| Crystal | Symmetry | Case | measured | Functional | Remark | Theoretical E_gap [eV] |
|---|---|---|---|---|---|---|
| SnGeO4 | Cmmm | (100) surface, 16.3 Å film | - | PBE0@PBE | - | 2.74 |
| HfTaTe4 | P2/m | sheet, 4 layers | - | r2SCAN+rVV10 | - | 0.00 |
| AlGaHgO4(11-20) surface | #160 | 7.8 Å thick | - | DFT (PBEsol) | - | 1.28 |
| ordered In0.75Al0.25P | #121 | - | In0.75Al0.25P (alloy, P63mc): band gap = 2.05 eV (nanostructure, 300 K, cathodoluminescence) | DFT (PBEsol) | - | 1.16 |
| monoclinic ZrO2 | P21/c | (001) surface, 7.8 Å film | bulk ZrO2 (P21/c): band gap = 5.5 eV | HSE06@PBE | - | 5.82 |
| Hg3AsSe3SI | #186 | atomically thin sheet, 2 monolayers | - | PBE+D3(BJ) | - | 1.25 |
| monoclinic ZrLi2O3 | #15 | - | smallest direct gap = 5.5 eV (powder, UV-vis diffuse reflectance) | r2SCAN meta-GGA | - | 4.44 |
| ordered InAs0.5Sb0.5(100) surface | #31 | 9.1 Å thick | InAs0.5Sb0.5 (alloy, zinc blende, F-43m): band gap = 0.11 eV (film, 5 K, magneto-infrared transmission) | PBE+D3(BJ) | - | 0.77 |
| VNbO4 | Imm2 | (100) surface, 7.9 Å film | - | RPBE | - | 0.00 |
| AlIn2Sb3(100) surface | #119 | 9.2 Å thick | - | DFT (PBE) | - | 0.77 |
| α-GaLiO2(11-20) surface | #166 | 8.7 Å thick | bulk GaLiO2 (orthorhombic, Pna21): band gap = 5.6 eV | HSE06@PBE | - | 4.29 |
| InGaSe2 | P-3m1 | sheet, 1 layer | - | HSE06@PBE | - | 2.35 |
| VNbN2(11-20) surface | #187 | 4.3 Å thick | - | DFT (PBE) | - | 0.00 |
| ordered W0.5Mo0.5S2 | #51 | atomically thin sheet, 1 ML | W0.5Mo0.5S2 (alloy, P63/mmc): optical gap = 1.87 eV (1 layer, reflectance contrast at room temperature) | HSE06@PBE | - | 2.37 |
| GeSiCSn(11-20) surface | #156 | 7.5 Å thick | - | PBE+rVV10L | - | 0.15 |
| GeSb2Se2Te2(10-11) surface | #166 | 10.6 Å thick | - | DFT (PBEsol) | doubtful: the gap is so narrow that the bands may be crossed or inverted | 0.04 |
| β-Sn3N4 | P63/m | - | Sn3N4 (γ, spinel, Fd-3m): band gap = 1.55 eV | HSE06 hybrid DFT | - | 1.43 |
| ordered ZnS0.5Te0.5(11-20) surface | #160 | 4.0 Å thick | bulk ZnS0.5Te0.5 (alloy): band gap = 2.36 eV | HSE06@PBE | - | 3.60 |
| SnPb2O3 | #11 | atomically thin sheet, 1 ML | - | HSE06@PBE | - | 3.22 |
| Bi2S3 | R-3m | sheet, 3 layers | bulk Bi2S3 (orthorhombic, Pnma): band gap = 1.3 eV | rev-vdW-DF2 | - | 0.67 |
| Cd3Nb(111) surface | #221 | 12.2 Å thick | - | r2SCAN meta-GGA | - | 0.00 |
| TiO | - | (10-11) film, about 7 Å thick | - | r2SCAN meta-GGA | - | 0.00 |
| ordered Zr0.5Ti0.5O2 | #88 | - | Zr0.5Ti0.5O2 (alloy, Pbcn): band gap = 3.65 eV (diffuse reflectance at room temperature) | DFT (PBEsol) | - | 3.19 |
| LiH | Fm-3m | (110) surface, 5.7 Å film | - | HSE06 hybrid DFT | - | 4.27 |